First-principles data

CuAl2-type Ta2Ni
functional: r2SCAN meta-GGA
mean atomic volume: 15.4 Å3/atom
experimental value: volume = 15.55 Å³/atom (diffraction)

LiZnGe in No. 129
functional: DFT (PBEsol)
mean atomic volume: 16.3 Å3/atom
experimental value: LiZnGe (P-6m2): volume = 16.49 Å³/atom (diffraction)

BaPdBi in No. 198
functional: DFT (PBEsol)
mean atomic volume: 31.1 Å3/atom

PbBrCl in No. 129
functional: r2SCAN+rVV10
mean atomic volume: 27.4 Å3/atom

Cs2AgInCl6 double perovskite in No. 225
functional: rev-vdW-DF2
mean atomic volume: 28.8 Å3/atom
experimental value: volume = 28.68 Å³/atom (213 K, diffraction)

K3BP2 in No. 71
functional: r2SCAN+rVV10
mean atomic volume: 28.9 Å3/atom
experimental value: K3BP2 (C2/c): volume = 29.20 Å³/atom (diffraction)

Na3LuTiO5 in No. 5
functional: HSE06 hybrid DFT
mean atomic volume: 12.1 Å3/atom

PdGeS in No. 146
functional: r2SCAN meta-GGA
mean atomic volume: 17.3 Å3/atom

TlHS in No. 87
functional: HSE06 hybrid DFT
mean atomic volume: 22.7 Å3/atom

Li3LuBi2S6 in No. 164
functional: r2SCAN+D4
mean atomic volume: 20.5 Å3/atom

Nb6HgIn in No. 200
functional: r2SCAN meta-GGA
mean atomic volume: 18.5 Å3/atom

CsAu(OH)2 in P1
functional: r2SCAN meta-GGA
mean atomic volume: 17.8 Å3/atom

Ba3SrSn3Si in Imm2
functional: DFT (PBEsol)
mean atomic volume: 35.0 Å3/atom

Sc2S3 in No. 70
functional: HSE06 hybrid DFT
mean atomic volume: 21.3 Å3/atom

ε-GaSe
functional: r2SCAN meta-GGA
mean atomic volume: 25.7 Å3/atom
experimental value: volume = 24.14 Å³/atom (diffraction)

CaAl2Te4 in No. 166
functional: r2SCAN+rVV10
mean atomic volume: 32.9 Å3/atom

LuNiCdIn4 in No. 123
functional: r2SCAN meta-GGA
mean atomic volume: 21.4 Å3/atom

MoGaB in No. 141
functional: r2SCAN meta-GGA
mean atomic volume: 11.6 Å3/atom

CaZrB2O6 in C2/m
functional: r2SCAN+rVV10
mean atomic volume: 10.2 Å3/atom

2D layered perovskite Cs3Sb2I9
functional: r2SCAN+rVV10
mean atomic volume: 45.1 Å3/atom
experimental value: volume = 45.73 Å³/atom (diffraction)

KCaF3 in No. 161
functional: DFT (PBEsol)
mean atomic volume: 16.6 Å3/atom

ScMgRh2 in Fm-3m
functional: DFT (PBEsol)
mean atomic volume: 15.3 Å3/atom

BaBr2Cl4 in No. 97
functional: r2SCAN meta-GGA
mean atomic volume: 32.6 Å3/atom

WTeO5 in No. 4
functional: r2SCAN+rVV10
mean atomic volume: 13.7 Å3/atom